Simulation summary

With DFT (LDA), we obtain for Ti2AgNiAl2 (space group P-6m2) an average volume per atom of 14.4 Å³ per atom.

As measured, InN (P63mc) has a volume of 15.39 Å³/atom (diffraction). With MACE-MPA-0 (machine-learned potential), we obtain for rock-salt InN (space group Fm-3m, #225) an average volume per atom of 12.9 Å³ per atom.

With DFT-HSE06, we obtain for Be2CaPAs (space group I4mm, #107) an average volume per atom of 16.5 Å³ per atom.

Calculations on YSeCl (space group Pmmn, #59) with r²SCAN+D3(BJ) yield an average volume per atom of 28.6 Å³ per atom.